Calculated properties

KLaTi2O6 [P4/mmm] by SevenNet-0 (machine-learned potential) -> volume 12.2 Å³/atom
lead mercury sulfide (Pb4HgS5) [I-4m2] by LDA -> mean electron effective mass 0.58 m_e
Ca-Zn compound CaZn2 [P6/mmm], +2% biaxial strain in the (0001) plane by PBEsol -> density of states within about 0.2 eV of the Fermi level 0.661 states/eV per atom, mean Fermi velocity 5.678 10⁵ m/s
SnSi2 [P3m1], on the lattice of GeSi2 by r2SCAN -> density of states within about 0.4 eV of the Fermi level 0.082 states/eV per atom
CsCl-type RbCl, +3% biaxial strain in the (111) plane by PBE -> energy relative to the unstrained cell 3.426 meV/atom, mean in-plane stress, positive in tension 0.622 GPa
CaCoCl5 [C2/c] by PBE -> volume 22.6 Å³/atom
2H-WSe2 by GFN1-xTB (tight binding) (remark: without LO-TO splitting) -> highest zone-center phonon frequency 311 cm-1; vs measured: highest zone-centre phonon 310 cm⁻¹ (resonant Raman scattering)
zirconium nitride (Zr3N4) [Fd-3m] by RPBE -> theoretical band gap 0.61 eV; vs measured: Zr3N4 (phase not stated): band gap 2.2 eV (approximate value)
zinc titanium tin oxide (Zn2TiSnO6) [C2/m] by MACE-MPA-0 (machine-learned potential) -> formation energy -2.08 eV/atom
tetragonal perovskite BaTiO3, +1.2% biaxial strain in the (110) plane by HSE06 -> theoretical band gap 3.27 eV; vs measured: BaTiO3 (P4mm): band gap 3.2 eV (undoped)
Fe [Fm-3m] by r2SCAN (remark: doubtful) -> elastic constant C44 268.1 GPa, Poisson's ratio (Hill average) 0.256, longitudinal speed of sound in a polycrystal 7.751 km/s, transverse speed of sound in a polycrystal 4.442 km/s, elastic Debye temperature 683.5 K; vs measured: Fe (Im-3m): longitudinal speed of sound 6 km/s (polycrystal, Armco iron, commercial purity), Debye temperature 470 K (compiled low-temperature limit); Fe (phase not stated): transverse speed of sound 3240 m/s (polycrystal, 293 K, isotropic, unbounded solid); Fe (α, bcc, Im-3m): Poisson's ratio 0.29
scandium tantalum oxide (ScTaO4) [Cmc2_1], at 10 GPa by r2SCAN -> volume 11.8 Å³/atom
indium yttrium aluminum nitride (In2YAlN4) [P3m1], +0.75% biaxial strain in the (0001) plane by PBE -> volume 15.4 Å³/atom
ilmenite MgTiO3 by r2SCAN (remark: doubtful) -> mean electron effective mass 3.68 m_e
hafnium titanium sulfide (HfTiS6), isolated sheet, -1% biaxial strain in its plane by r2SCAN -> theoretical smallest direct gap 0.799 eV
cadmium fluoride (CdF2), isolated sheet, +2% biaxial strain in its plane by PBE -> energy relative to the unstrained cell 4.949 meV/atom, mean in-plane stress, positive in tension 1.136 N/m
cubic PbTiO3 [Pm-3m] by LDA -> shear modulus (Hill average) 105.1 GPa, Young's modulus (Hill average) 269.3 GPa, elastic constant C11 347.3 GPa, elastic constant C12 133.8 GPa, elastic constant C44 104.0 GPa; vs measured: C11 234 GPa (cubic paraelectric, 783 K), C44 62 GPa (cubic paraelectric, 783 K); PbTiO3 (P4mm): Young's modulus 81 GPa (298 K)
tetragonal BiOI [P4/nmm] by HSE06@PBE -> theoretical smallest direct gap 2.537 eV; vs measured: smallest direct gap 1.94 eV (298 K, optical absorption)
scandium indium nitride (ScIn3N4) [P-43m] by PBEsol (remark: without LO-TO splitting) -> highest zone-center phonon frequency 610 cm-1
fluorite-type CoSi2 by SevenNet-0 (machine-learned potential) (remark: without LO-TO splitting) -> highest zone-center phonon frequency 319 cm-1
CuAg2TeS3Br [Cm] by PBE (remark: without LO-TO splitting) -> highest zone-center phonon frequency 327 cm-1
yttrium indium gallium oxide (YIn2GaO6) [R3], -1% uniaxial strain along [1-100] by PBE (remark: doubtful) -> hole mass (harmonic mean over directions) 1.897 m_e
AlB3N4 [Imm2], at 6 GPa by PBEsol+D3(BJ) (remark: doubtful) -> hole mass (harmonic mean over directions) 1.149 m_e
CsTiBr3 [P63/mmc], +1% biaxial strain in the (0001) plane by PW91 (remark: doubtful: the k-mesh, or the interpolation on it, may be too coarse) -> net magnetic moment 0.28 μB/atom
tantalum niobium vanadium nitride (TaNb2V3N6) [Pm] by PBEsol -> lattice constant a 5.620 Å, lattice constant b 2.844 Å, lattice constant c 7.367 Å, density 8.717 g/cm³, mean distance to the nearest neighbour 2.098 Å, β of the conventional cell 102.4 °
cesium titanium fluoride (Cs2TiF6) [P-3m1], +1.5% biaxial strain in the (0001) plane by PBEsol -> static dielectric constant 9.3
Be [P6_3/mmc] by PBEsol -> density of states within about 0.2 eV of the Fermi level 0.059 states/eV per atom, shear modulus (Hill average) 158.4 GPa, Young's modulus (Hill average) 333.6 GPa, elastic constant C11 317.8 GPa, elastic constant C12 31.42 GPa, elastic constant C13 10.42 GPa; vs measured: shear modulus 147 GPa, Young's modulus 287 GPa (hcp), C11 299 GPa (single crystal), C12 26.7 GPa (single crystal, 298 K, adiabatic), C13 14 GPa (hcp, single crystal, 298 K)
tantalum molybdenum carbide (TaMoC2) [R-3m] by PBEsol -> lattice constant a 3.107 Å, lattice constant c 15.14 Å, density 11.84 g/cm³, mean distance to the nearest neighbour 2.192 Å, shortest distance from Ta to its first shell of neighbours 2.196 Å, longest distance from Ta to its first shell of neighbours 2.196 Å
barium strontium zirconium oxide (BaSrZr2O6) [Amm2] by PBEsol (remark: without LO-TO splitting) -> highest zone-center phonon frequency 753 cm-1
InBiSb4Se6Te3, sheet, +2.4% biaxial strain in its plane by r2SCAN+D4 -> hole mass (harmonic mean over directions) 0.653 m_e
cesium lanthanum sulfide (CsLaS2) [R-3m], +3% biaxial strain in the (0001) plane by HSE06@PBE -> theoretical band gap 3.37 eV
TiSiO4 [F-43m], at 6 GPa by r2SCAN (remark: doubtful) -> hole mass (harmonic mean over directions) 1.635 m_e